Computed values

* tetragonal calcium magnesium rhodium arsenide (Ca₂MgRh₄As₃) (P-4m2), Bi at the As position (4-fold site), substitution level 1/12: HSE06 ΔE_sub -0.05 eV
* Li2MnTeO6 (R3), P substituting for O (site 2 of 2), 8.33% P: HSE12 calculated occupied-unoccupied gap 0.827 eV, total spin moment per cell 7 μB, maximum local spin moment 3.221 μB
* monoclinic potassium indium phosphide (K₃InP₂) (C2/c), Te at the P position, substitution level 1/8: BEEF-vdW (remark: doubtful) total spin moment per cell 0.067 μB, maximum local spin moment 0.008 μB
* orthorhombic BaH₂TeO₂F₄ (Pmn2₁): HSE06 calculated E_g 6.49 eV [experiment: optical gap 5.9 eV]
* hexagonal scandium manganese germanide (Sc₂Mn₃Ge) (P6₃/mmc), (10-10) surface plane, thickness t = 12.7 Å: PBEsol DOS within ~0.2 eV of E_F 0.858 states/eV per atom, spin polarization near E_F 0.14 %, maximum local spin moment 3.278 μB
* monoclinic cobalt nickel oxide (Co₃Ni₂O₈) (C2/m), neutral O-site vacancy (next to 2 Co and 1 Ni), 26 atoms/cell: HSE06 total spin moment per cell 8 μB, maximum local spin moment 1.818 μB
* monoclinic calcium scandium silver telluride (Ca₂ScAgTe₄) (P2/m), Na at the Ca position (site 2 of 2), substitution level 1/8: r2SCAN unit-cell parameter a 7.577 angstrom, b 4.303 angstrom, lattice parameter c 7.677 angstrom, mean dopant-site bond length (CN = 6) 3.180 angstrom, change in cell volume per atom -0.527 %
* orthorhombic niobium iron germanide (NbFeGe) (Pnma), (010) surface plane, thickness t = 7.6 Å: HSE06 (remark: doubtful: it includes the strain energy of another functional's geometry) surface energy per unit area 0.62 J m-2
* cubic neptunium nitride (Fm-3m), neutral N-site vacancy, 32 atoms/cell: HSE06 total spin moment per cell 56.34 μB, maximum local spin moment 2.941 μB
* Rb2Sb2SSe3 (P1), Cl substituting for Se (site 2 of 3), 1 in 12: LDA (remark: doubtful: it includes the strain energy of another functional's geometry) ΔE_sub -0.86 eV
* melilite-type Sr₂MnGe₂O₇: r2SCAN+rVV10 maximum local spin moment 4.197 μB [experiment: ordered moment 3.99 μB (for Mn, 2.5 K, neutron powder diffraction)]
* tetragonal Al₂Zr₂TeSe (P4mm): r2SCAN atomic volume 22.0 Å^3/atom
* monoclinic Pt₄Ni₄Ge₅Si₃ (Cm), Co at the Ni position (next to 3 Ge and 3 Si), substitution level 1/8: r2SCAN DOS within ~0.4 eV of E_F 0.307 states/eV per atom
* Pt5Pd3 (P4/mmm), (110) surface, 9.8 Å film: HSEsol (remark: doubtful: it includes the strain energy of another functional's geometry) surface energy per unit area 2.08 J m-2
* tetragonal cadmium zinc selenide (CdZnSe₂) (I-42d), Sb at the Se position, substitution level 1/16: r2SCAN (remark: doubtful) total spin moment per cell 0.333 μB, maximum local spin moment 0.092 μB
* orthorhombic Pb₆Se₅Te (Pmmm), Br at the Se position (site 2 of 3), substitution level 1/20: MS1 (remark: doubtful: it includes the strain energy of another functional's geometry) ΔE_sub -0.25 eV
* TbTl3 (Pm-3m), (111) surface, 5.4 Å film: PBEsol (remark: not the ground state) calculated E_g 0.00 eV
* rhombohedral magnesium gallium nitride (Mg₆Ga₅N) (R-3c): PBEsol DOS within ~0.4 eV of E_F 0.279 states/eV per atom
* monoclinic PdGeBi (C2/m), (001) surface plane, thickness t = 15.0 Å: HISS (remark: doubtful) work function φ 4.25 eV
* monoclinic indium aluminum arsenide (In₅AlAs₆) (C2), Sn at the Al position, substitution level 1/4: r2SCAN+D3(BJ) (remark: doubtful: it includes the strain energy of another functional's geometry) ΔE_sub 1.49 eV
* rhombohedral Y₈GeAs₄S₃ (R-3m), neutral S-site vacancy, 32 atoms per supercell, pure elements as reference: HSE06 (remark: doubtful: it includes the strain energy of another functional's geometry) E_form 4.90 eV
* cubic copper nickel telluride (Cu₃NiTe₄) (P-43m): r2SCAN DOS within ~0.4 eV of E_F 0.709 states/eV per atom
* tetragonal intermetallic Sc₅RhPd₄ (P4/mmm): PBEsol (remark: without LO-TO splitting) top zone-centre optical mode 277 cm^-1
* ScSbSeTe2 (C2/m): MS1 calculated minimum vertical band gap 1.048 eV